Simulation summary

At the PET-OMat-S (machine-learned potential) level, MoNi4 (space group I4/m) shows an atomic volume of 12 Å3/atom. As measured, it has a volume of 11.66 Å³/atom (diffraction).
According to MACE-MPA-0+D3(BJ) (machine-learned potential), ordered In0.5Al1.5O3 (space group R3, #146) has an atomic volume of 10 Å3/atom.